DFT results

ordered Ge₀.₅Si₀.₅O₂ [Cmmm, #65], (100) biaxial strain, ε∥ = +2%, ε⊥ = 0
functional: GW (G0W0@PBE)
calculated Eg: 4.76 eV

ordered NiSi₀.₂₅Ge₀.₇₅ [Pmn2₁, #31], +3% [001] uniaxial strain
functional: WC
calculated Eg: 0.00 eV

wurtzite gallium phosphide, -0.5% [112̄0] uniaxial strain
functional: GW (G0W0@PBE)
calculated Eg: 2.07 eV
lab value: GaP (P63mc): band gap = 2.19 eV (nanostructure, film, 10 K, photoluminescence excitation)

indium gallium aluminum arsenide InGa₂Al₂As₅ [Cm, #8]
functional: r2SCAN meta-GGA
calculated Eg: 1.28 eV

strontium aluminum niobate [P4/mmm, #123], same cell size and shape as Sr₂RuNbO₆
functional: DFT (PBE)
calculated Eg: 0.60 eV

GaAl2N3 [C222]
functional: DFT-LDA
calculated Eg: 3.30 eV
lab value: GaAl2N3 (alloy, P63mc): band gap = 4.87 eV (film, optical transmittance and reflectance)

willemite-II silicon nitride
functional: HSE06@PBE
calculated Eg: 5.60 eV
lab value: Si3N4 (amorphous): band gap = 5.0 eV (stoichiometric)

titanium platinum nickel silicide TiPt₂NiSi₄ [Pm, #6]
functional: DFT (PBE)
calculated Eg: 0.00 eV

Ga₄N₃P [P6̄m2, #187]
functional: r2SCAN+rVV10
remark: doubtful: so small a gap may close between the k-points
calculated Eg: 0.09 eV

In6N2As3Sb [P3m1]
functional: AM05
calculated Eg: 0.00 eV

Hg3AsSe4I, sheet
functional: DFT (PBEsol)
calculated Eg: 1.84 eV

SnSi2N4 [Imma]
functional: DFT (PBEsol)
calculated Eg: 1.68 eV

Zr₄GeSb₇ [Pm, #6], (001) biaxial strain, ε∥ = +1.6%, ε⊥ = 0
functional: r2SCAN meta-GGA
calculated Eg: 0.00 eV

thenardite (sodium sulfate)
functional: DFT (PBEsol)
calculated Eg: 5.09 eV

In₃GaP₃As [Pmm2, #25], same cell size and shape as In₃GaP₃Sb
functional: DFT (PBE)
calculated Eg: 0.19 eV

calcium sulfate [F4̄3m, #216], -0.5% [001] uniaxial strain
functional: DFT (PBEsol)
calculated Eg: 5.18 eV

cubic perovskite lanthanum aluminate, +1.5% [110] uniaxial strain
functional: WC
remark: doubtful
calculated Eg: 0.00 eV
lab value: unstrained LaAlO3 (R-3c): band gap = 5.6 eV (single crystal, optical measurement)

tetragonal perovskite barium titanate, (100) biaxial strain, ε∥ = +3%, ε⊥ = 0
functional: B3LYP
calculated Eg: 3.48 eV
lab value: unstrained BaTiO3 (perovskite, P4mm): band gap = 3.3 eV (approximate)

magnesium iron boride Mg₃FeB₈ [Cmmm, #65], under biaxial strain of +0.5% in the (001) plane
functional: r2SCAN meta-GGA
calculated Eg: 0.00 eV

ordered Ge₀.₁₂₅Si₀.₈₇₅ [I4̄2m, #121], (001) biaxial strain, ε∥ = -1.5%, ε⊥ = 0
functional: GFN1-xTB (tight binding)
calculated Eg: 0.21 eV

ordered Cd₀.₅Zn₀.₅S [P6₃mc, #186], (101̄0) biaxial strain, ε∥ = +2%, ε⊥ = 0
functional: PBE0@PBE
calculated Eg: 2.98 eV

manganese zirconium oxide MnZrO₃ [R3̄, #148], +1.6% strain along [11̄00], no Poisson relaxation
functional: DFT (PBE)
calculated Eg: 2.10 eV

In₅BN₆ [P31m, #157]
functional: PBE0@PBE
calculated Eg: 1.84 eV

HfPtSe₃Te [P3m1, #156]
functional: TPSS
calculated Eg: 0.00 eV

ordered In₀.₄Ga₀.₆P [C2, #5]
functional: HSE06@PBE
calculated Eg: 2.09 eV
lab value: In0.4Ga0.6P (alloy, F-43m): optical gap = 1.85 eV (continuous film 3-3.5 nm thick on GaP(111), ion-implanted and annealed, light absorption edge extrapolation)

ordered Ta₀.₄Nb₀.₆C [C2/m, #12]
functional: DFT-LDA
calculated Eg: 0.00 eV

Ge₂Sc₂Te₅ [P3̄m1, #164]
functional: GLLB-SC
calculated Eg: 1.27 eV

WMoTe4 [P-6m2], -0.8% biaxial strain in the (0001) plane
functional: HSE06@PBE
calculated Eg: 1.10 eV

MgZn3O4 [Pmm2], -0.8% uniaxial strain along [100]
functional: HSE06 hybrid DFT
calculated Eg: 2.82 eV
lab value: Mg0.25Zn0.75O (alloy, wurtzite, P63mc): band gap = 3.8 eV (film, 300 K, optical absorption)

pyrochlore silver tantalate [Fd3̄m, #227]
functional: HSE06 hybrid DFT
calculated Eg: 2.49 eV

WZ indium phosphide, under biaxial strain of -2% in the (0001) plane
functional: GW (G0W0@PBE)
calculated Eg: 1.40 eV
lab value: InP (P63mc): band gap = 1.42 eV (nanostructure, 300 K, photoluminescence)

tungsten molybdenum silicide W₂MoSi₆ [C2/m, #12], (001) biaxial strain, ε∥ = -4.5%, ε⊥ = 0
functional: DFT (PBE)
calculated Eg: 0.00 eV